Computed values

HSE06 hybrid DFT run on Na2PtS2 [Cmc21] finished: computed Eg = 2.27 eV
r2SCANh run on InGaAl2AsPSb2 [P1] finished: computed Eg = 1.09 eV
HSE06 hybrid DFT run on YRuO3 [Pnma], +2.4% biaxial strain in the (010) plane (remark: doubtful) finished: computed Eg = 1.49 eV [observed: unstrained YRuO3 (Pnma): band gap 0.07 eV (temperature dependence of resistivity)]
MS0 run on BeO [P42/mnm], +2% uniaxial strain along [110], other dimensions held finished: computed Eg = 8.01 eV [observed: unstrained BeO (P63mc): band gap 10.6 eV]
r2SCAN meta-GGA run on SnB2TiS6 [R-3] finished: computed Eg = 0.38 eV
GGA-PBEsol run on GaAlTe3 [R3c] finished: computed Eg = 0.00 eV
HSE06 hybrid DFT run on AgBSnO4 [I-4] finished: computed Eg = 2.40 eV
OFR2 run on Ti6Ga2As [P-62m] finished: computed Eg = 0.00 eV
PBEsol+DMFT run on Zr6NiIn2 [P-62m] finished: computed Eg = 0.00 eV
r2SCAN meta-GGA run on ordered In0.6Al0.4P0.8As0.2 [Imm2] finished: computed Eg = 1.63 eV
B1WC run on rhombohedral WS2 finished: computed Eg = 1.76 eV [observed: optical gap 2.07 eV (3R)]
PBEsol0 run on Ag2PbSiS2Se2 [C2] finished: computed Eg = 2.05 eV
r2SCAN+D3(BJ)-ATM run on TiSnO4 [I-4m2] finished: computed Eg = 2.78 eV
GGA-PBEsol run on Sr2Ca2As2S [I4/mmm] finished: computed Eg = 0.79 eV
HSE06 hybrid DFT run on Ba2GaO3Br [P4/nmm] finished: computed Eg = 3.28 eV
r2SCAN0 run on ordered Ga0.5Al0.5As0.75Sb0.25 [Fmm2] finished: computed Eg = 2.11 eV